1. Mg2GaN (space group R-3m): BEEF-vdW volume 16.1 Å³/atom
2. CaLiBi (space group P6_3/mmc): DFT-PBEsol volume 25.2 Å³/atom
3. FeCo4Ni8 (space group C2/m), at 8 GPa: MEAM (force field) volume 10.7 Å³/atom
4. C16H30Si2 (space group P-1), at 1 GPa: rVV10 volume 8.3 Å³/atom; vs observed: C16H30Si2 (P-1) at ambient pressure: volume 9.78 Å³/atom (178 K, diffraction)
5. Pb2MgSbBi (space group Cmc2_1): hybrid DFT (HSE06) volume 32.0 Å³/atom
6. In2AsSb (space group P4/nmm), started as P4/nmm: DFT-PBEsol volume 25.5 Å³/atom
7. Ga3Al2As5 (space group I-4m2): DFT (r2SCAN) volume 22.8 Å³/atom
8. Ca3Sc2O7 (space group I4/mmm): SCAN+rVV10 volume 13.5 Å³/atom
9. Cr5B3 (space group I4/mcm): DFT-PBEsol volume 8.9 Å³/atom; vs observed: volume 9.91 Å³/atom (diffraction)
10. Pb3As2O8 (space group C2/m): rev-vdW-DF2 (remark: doubtful: it relaxed to a cell whose proportions differ from the given one's by over 8%) volume 15.2 Å³/atom; vs observed: Pb3As2O8 (P21/c): volume 15.04 Å³/atom (diffraction)
11. Cd3ZnS3Se (space group Amm2): DFT-PBEsol volume 24.2 Å³/atom
12. Y5ScIn2O2 (space group Amm2): hybrid DFT (HSE06) volume 21.9 Å³/atom
13. CdPb4Se3Te2 (space group Cm): BEEF-vdW volume 31.7 Å³/atom
14. RuRhP (space group F-43m): DFT (r2SCAN) volume 14.0 Å³/atom
15. Mn2Ga2Se5 (space group P-3m1): r2SCAN+rVV10 (remark: not the ground state) volume 23.0 Å³/atom
16. Au2Si (space group Fm-3m): DFT (r2SCAN) volume 17.9 Å³/atom
17. MgPd5Al2 (space group I4/mmm): DFT (r2SCAN) volume 14.7 Å³/atom
18. V4Mo3 (space group I4/mmm): PET-OMat-S (machine-learned potential) volume 14.4 Å³/atom
19. Ag3Cu2NiSn2 (space group R3m), at 8 GPa: DFT (LDA) volume 14.7 Å³/atom
20. SrCaIr2Al6 (space group Amm2): DFT (r2SCAN) volume 20.1 Å³/atom
21. C18H22Al2O4Se2 (space group P-1), at 1 GPa: rVV10 volume 10.0 Å³/atom; vs observed: C18H22Al2O4Se2 (P-1) at ambient pressure: volume 11.39 Å³/atom (163 K, diffraction)
22. Nb4GaO8 (space group F-43m): DFT-PBEsol volume 11.7 Å³/atom
23. RuCo2Ni2Si10 (space group R3m), at 3 GPa: DFT-PBEsol volume 12.9 Å³/atom
24. TiRh2Ga (space group Fm-3m): hybrid DFT (HSE06) volume 14.0 Å³/atom
25. MgZnHg4Te6 (space group Cm): DFT (r2SCAN) volume 33.9 Å³/atom
26. YAP (YAlO3), +3% biaxial strain in the (100) plane: PET-OMat-S (machine-learned potential) volume 10.8 Å³/atom; vs observed: unstrained YAlO3 (P63/mmc): volume 12.34 Å³/atom (diffraction)
27. W5Co (space group Cmmm), -0.75% uniaxial strain along [100]: hybrid DFT (HSE06) (remark: doubtful) volume 15.2 Å³/atom
28. NaLiZnS2 (space group P3m1): DFT-PBEsol volume 17.9 Å³/atom
29. Sc3Ag3VS8 (space group R-3m): DFT-PBEsol volume 19.1 Å³/atom
30. V2CoSn (space group Immm): PET-OMat-S (machine-learned potential) volume 14.2 Å³/atom
31. Ti8AsP3Sb4 (space group I4/mmm): hybrid DFT (HSE06) volume 18.7 Å³/atom
32. Sc2PSe (space group Pmmn), -0.75% biaxial strain in the (001) plane: hybrid DFT (HSE06) volume 19.2 Å³/atom